We ran GFN1-xTB (tight binding) on ordered Sn0.5Si2Ge1.5C [Cm] and found that its mean atomic volume is 17.7 A^3/atom. As measured, unstrained Cu2ZnSnSe4 (stannite, I-42m) has a = 5.681, c = 11.34 Å (300 K) and a density of 5.67 g/cm³ (298 K). We ran DFT-PBEsol on Cu2ZnSnSe4 [I-42m] (-1% uniaxial strain along [001]) and found that its length of lattice vector a is 5.688 Å, its unit-cell parameter c is 11.22 Å, its ρ is 5.739 g cm⁻³, its average nearest-neighbor distance is 2.420 Å, its distance from selenium to the closest atom in its first coordination shell is 2.385 Å and its longest Se bond length in the first coordination shell is 2.590 Å. When IrCo2 [P-3m1] (+2.4% uniaxial strain along [0001], other dimensions held) is calculated with DFT-PBEsol (remark: not the ground state), the D(E) averaged from about 0.2 eV below to about 0.2 eV above EF is 1.317 states/eV per atom, the mean Fermi velocity ⟨vF⟩ is 3.072 10⁵ m/s, the degree of spin polarisation around EF is -22.62 %, the largest local spin magnetic moment μ_spin is 1.690 Bohr magnetons, the strain energy per atom is 9.211 meV/atom and the σ_uniaxial (tensile > 0) is 10.14 GPa. As measured, unstrained WS2 (P63/mmc) has a highest zone-centre phonon of 438.3 cm⁻¹ (powder, 300 K, infrared reflectance). We ran rVV10 on tungstenite (WS2) [P6_3/mmc] (-0.75% [11-20] uniaxial strain) (remark: without LO-TO splitting) and found that its highest-frequency Γ mode without LO–TO splitting is 419 cm-1.